DFT results

## trigonal Al₂Ga₃N₆Y (space group P3m1)
HSE06+D3(BJ)-ATM results
calculated energy gap: 3.24 eV

## 1T-SnSe2 (space group P-3m1)
PBE+D3(BJ) results
volume per atom: 25.6 Å³/atom
experiment: volume = 25.64 Å³/atom (diffraction)

## hexagonal MoSeTe (space group P-6m2)
optB88-vdW results
remark: doubtful: it includes the strain energy of another functional's geometry
formation energy per atom: -0.44 eV/atom

## GeSSe, nanosheet
PBE results
remark: doubtful: so small a gap may close between the k-points
calculated energy gap: 0.05 eV

## monoclinic AlGaIn₂N₄ (space group P2₁), applied [100]–[010] shear of +1.5%
HSE06 results
calculated energy gap: 1.91 eV

## hexagonal MoN₆W₅ (space group P-6m2)
LDA results
DOS near EF (about ±0.4 eV): 0.497 states/eV per atom

## rhombohedral Hg₂S₂Se₃Zn₃ (space group R3m)
Stillinger-Weber (force field) results
lowest zone-centre optic mode frequency (negative when imaginary): 35.74 cm-1

## antiperovskite CNi₃Zn
PBEsol results
volume per atom: 10.3 Å³/atom